Simulation summary

PBE run on monoclinic ZrSi2N4 (space group Pm), lattice fixed to that of GeSi2N4 finished: computed band gap = 1.50 eV
PBEsol run on monoclinic Li2NiHfS4 (space group P2/m) (remark: doubtful: the gap is so narrow that the bands may be crossed or inverted) finished: computed band gap = 0.02 eV
GW (G₀W₀@PBEsol) run on HfSiO4 (space group Cmmm) finished: computed band gap = 3.76 eV; vs lab value: HfSiO4 (amorphous): band gap 6.0 eV
PBE+D4 run on HgIn (space group R-3m), -2.25% biaxial strain in the (0001) plane finished: computed band gap = 0.00 eV; vs lab value: unstrained HgIn (R-3m): band gap 0 eV (a metal, no gap)
vdW-DF run on BiFeO3 (space group P4mm), +0.8% biaxial strain in the (001) plane finished: computed band gap = 0.76 eV
PBE run on tetragonal TlH2F (space group P4/mmm) finished: computed band gap = 0.00 eV
PBE run on monoclinic WMo2VS8 (space group Pm) finished: computed band gap = 0.00 eV
PBE run on hexagonal ordered Cs0.5Rb0.5MgF3 (space group P-6m2) finished: computed band gap = 6.38 eV
PBE run on Sc2InGaO6 (space group Cm), +0.75% uniaxial strain along [010] finished: computed band gap = 3.03 eV
PBE+D3(BJ) run on monoclinic ordered PtS0.5SeTe0.5 (space group Pm) finished: computed band gap = 0.00 eV
LDA run on double perovskite Ba2YTaO6 (space group Fm-3m), at p = 2.5 GPa finished: computed band gap = 3.49 eV; vs lab value: Ba2YTaO6 (Fm-3m) at ambient pressure: band gap 4.6 eV (powder, diffuse reflectance)
HSE06@PBE run on monoclinic ordered Sn0.25Ge0.5Si0.25O2 (space group P2/m) finished: computed band gap = 3.59 eV
HSE06@PBE run on monoclinic Ag2HfWO6 (space group C2) finished: computed band gap = 2.91 eV
PBEsol run on zinc-blende GaP (space group F-43m) finished: computed band gap = 1.46 eV; vs lab value: band gap 2.26 eV (cubic, 300 K)
PBEsol0 run on rhombohedral ordered MgTi0.5Zr0.5O3 (space group R3) finished: computed band gap = 6.32 eV
HSE06@PBE run on hexagonal GaN, +1% isotropic strain within the (0001) plane finished: computed band gap = 3.09 eV; vs lab value: unstrained GaN (2H, P63mc): band gap 3.39 eV (300 K)
PBEsol run on Ta3Nb2C5 (space group Cm) finished: computed band gap = 0.00 eV
GLLB-SC run on anatase-type ZrO2, -1.5% axial strain in the [001] direction finished: computed band gap = 7.05 eV; vs lab value: ZrO2 (phase not stated): band gap 5.8 eV (gate oxide)
PBEsol run on trigonal ordered Mg0.5Zn0.5S0.75Se0.25 (space group P3m1) finished: computed band gap = 1.95 eV
PBE run on orthorhombic ordered LaSi0.5Ge0.5 (space group Pmn21) finished: computed band gap = 0.00 eV
r²SCAN run on orthorhombic ordered Sn0.5Ge0.5Te (space group Pmn21), -2.25% isotropic strain within the (010) plane finished: computed band gap = 0.00 eV
PBEsol run on trigonal ordered In0.5Ga0.5N (space group P3m1), +1% isotropic strain within the (0001) plane finished: computed band gap = 0.30 eV; vs lab value: In0.5Ga0.5N (alloy, wurtzite, P63mc): band gap 1.75 eV (film, 295 K, optical absorption)
LDA (VWN) run on L10 FeNi (space group P4/mmm), -1% biaxial strain in the (001) plane finished: computed band gap = 0.00 eV
LDA run on delta-WN (space group P-6m2), -2.25% (0001) biaxial strain, out-of-plane dimension fixed finished: computed band gap = 0.00 eV